{"compound": "orthorhombic Ta3Ru4Cu", "space_group": "Pmmm", "system": "-2% uniaxial strain along [001]", "method": "MACE-MPA-0 (machine-learned potential)", "mean atomic volume [Å³ per atom]": 15}
{"compound": "cubic Zn3MgO", "space_group": "Pm-3m", "method": "hybrid DFT (HSE06)", "mean atomic volume [Å³ per atom]": 16}
{"compound": "trigonal Sb4TeSe3Cl4", "space_group": "P3m1", "system": "-0.8% biaxial strain in the (0001) plane", "method": "HSE06+D3", "calculated min. direct gap [eV]": 1.677, "ΔE vs. the undeformed cell [meV/atom]": 0.631, "mean in-plane normal stress in the tension-positive convention [GPa]": -0.390}
{"compound": "tetragonal MnFe3", "space_group": "P4/mmm", "method": "DFT (r2SCAN)", "remark": "doubtful: it includes the strain energy of another functional's geometry", "relative energy E_rel (reference: P2/m structure) [meV/atom]": -23.25}
{"compound": "HfPtS4", "space_group": "P-3m1", "method": "r2SCAN+rVV10", "mean atomic volume [Å³ per atom]": 21}
{"compound": "Fe3CoPtNi7", "space_group": "Pmmm", "system": "+1% biaxial strain in the (001) plane", "method": "rMS-RPBEl", "total magnetic moment per atom [μ_B/atom]": 1.3}
{"compound": "triclinic C4H8N10O8", "space_group": "P-1", "system": "at 3 GPa", "method": "DD-RSH-CAM", "calculated min. direct gap [eV]": 5.364}
{"compound": "monoclinic SnTiSe3Te", "space_group": "Cm", "method": "hybrid DFT (HSE06)", "remark": "doubtful: it includes the strain energy of another functional's geometry", "ΔE_f [eV/atom]": -0.7}
{"compound": "monoclinic Si3Ge4", "space_group": "C2/m", "system": "at 2 GPa", "method": "SCAN", "remark": "doubtful", "conduction-band effective mass [m0]": 0.26}
{"compound": "tetragonal ScHfBi", "space_group": "P4/nmm", "method": "hybrid DFT (HSE06)", "calculated band gap E_g [eV]": 0.0}
{"compound": "tetragonal PdNiInSn", "space_group": "P4mm", "system": "-2.4% uniaxial strain along [001]", "method": "DFT (r2SCAN)", "lattice constant a [Å]": 3.637, "lattice parameter c [Å]": 5.327, "density [g/cc]": 9.397, "mean NN distance [Å]": 2.598, "d_min(Pd–first shell) [Å]": 2.575, "longest Pd bond length in the first coordination shell [Å]": 3.070}
{"compound": "cubic Hf4GaO8", "space_group": "F-43m", "system": "-1% biaxial strain in the (001) plane", "method": "DFT (r2SCAN)", "DOS within ~0.4 eV of E_F [states/eV per atom]": 0.224, "ΔE vs. the undeformed cell [meV/atom]": 1.193, "mean in-plane normal stress in the tension-positive convention [GPa]": -1.183}
{"compound": "PdInSn", "space_group": "R3m", "method": "DFT-PBEsol", "DOS within ~0.2 eV of E_F [states/eV per atom]": 0.423, "Fermi velocity averaged over the Fermi surface [10⁵ m/s]": 7.346}
{"compound": "cubic Ag3PO4", "method": "PBE0", "lowest photon energy hν with α ≥ 10 μm⁻¹ [eV]": 5.383, "reflectance (589 nm) [%]": 9.160, "589 nm refractive index": 1.868, "589 nm extinction coefficient": 0.000, "193 nm refractive index": 2.181, "193 nm extinction coefficient": 0.271, "experiment": "refractive index 1.975 (powder, at 589 nm, grain immersion in index oils)"}
{"compound": "tetragonal LaCrRh6", "space_group": "P4/mmm", "method": "DFT (r2SCAN)", "mean atomic volume [Å³ per atom]": 15}
{"compound": "tetragonal MgCoPb", "space_group": "P4/nmm", "method": "DFT-PBEsol", "C33 [GPa]": 130.3, "C44 [GPa]": 9.92, "Poisson's ratio from the Hill-averaged bulk and shear moduli": 0.342}
{"compound": "rhombohedral Pb4ZnS4Se", "space_group": "R3m", "method": "DFT-PBEsol", "mean atomic volume [Å³ per atom]": 31}
{"compound": "cubic Ru5Rh3", "space_group": "Im-3m", "system": "on the lattice of Ru5Co3", "method": "HISS", "DOS within ~0.2 eV of E_F [states/eV per atom]": 0.479, "near-E_F spin polarization [%]": -45.42, "maximum site-projected spin moment [Bohr magnetons]": 2.561}
{"compound": "tetragonal WRu5Al4", "space_group": "P4/mmm", "system": "at 5 GPa", "method": "MS-PBEl", "calculated band gap E_g [eV]": 0.0}
{"compound": "monoclinic ordered FeSn1.25Si0.75", "space_group": "C2", "method": "MACE-MPA-0 (machine-learned potential)", "ΔE_f [eV/atom]": 0.1}
{"compound": "tetragonal Zr2Fe2In", "space_group": "P4/mbm", "method": "TM", "remark": "doubtful: it includes the strain energy of another functional's geometry", "ΔE_f [eV/atom]": -0.2}
{"compound": "cubic La3Au3Bi4", "space_group": "I-43d", "system": "at 1 GPa", "method": "hybrid DFT (HSE06)", "calculated band gap E_g [eV]": 0.8}
{"compound": "Sc2FeZn4Ge2", "space_group": "I4/mmm", "system": "spins ferromagnetic", "method": "DFT (r2SCAN)", "ΔE_f [eV/atom]": -0.4}
{"compound": "ScCrW4", "space_group": "Cm", "method": "DFT-PBEsol", "DOS within ~0.2 eV of E_F [states/eV per atom]": 0.715}
{"compound": "trigonal ordered Ta0.5Nb0.5Ru2", "space_group": "P-3m1", "method": "PET-OMat-S (machine-learned potential)", "mean atomic volume [Å³ per atom]": 16}
{"compound": "monoclinic H4MnO2Cl2", "space_group": "C2/m", "system": "+1.5% uniaxial strain along [001]", "method": "DFT-PBEsol", "remark": "not the ground state; doubtful", "m_h* (harmonic average over directions) [m0]": 1.822}
{"compound": "tetragonal TiFe3Cd2", "space_group": "P4/mmm", "method": "PET-OMat-S (machine-learned potential)", "ΔE_f [eV/atom]": 0.2}
{"compound": "trigonal MgSnCl6", "space_group": "P312", "method": "DFT-PBEsol", "mean atomic volume [Å³ per atom]": 23}
{"compound": "tetragonal Y2Pb", "space_group": "P4/nmm", "method": "PET-MAD-S 1.6 (machine-learned potential)", "mean atomic volume [Å³ per atom]": 30}
{"compound": "tetragonal ordered Ga0.5Al0.5Sb", "space_group": "P-4m2", "system": "P-4m2 order with 67% unlike pairs", "method": "DFT-PBEsol", "total energy minus that of the P-4m2 configuration in which 22% of pairs are unlike [meV/atom]": 2.442}
{"compound": "trigonal Zr2N2Te", "space_group": "P-3m1", "method": "DFT-PBEsol", "mean atomic volume [Å³ per atom]": 16}
{"compound": "CoPt3", "space_group": "Pm-3m", "system": "+0.5% uniaxial strain along [001]", "method": "LDA+SOC", "DOS within ~0.2 eV of E_F [states/eV per atom]": 1.419, "maximum site-projected spin moment [Bohr magnetons]": 1.727, "maximum on-site orbital magnetic moment (absolute value) [Bohr magnetons]": 0.056, "experiment": "unstrained CoPt3 (Pm-3m): ordered moment 1.64 μB (for Co, polarized neutron diffraction)"}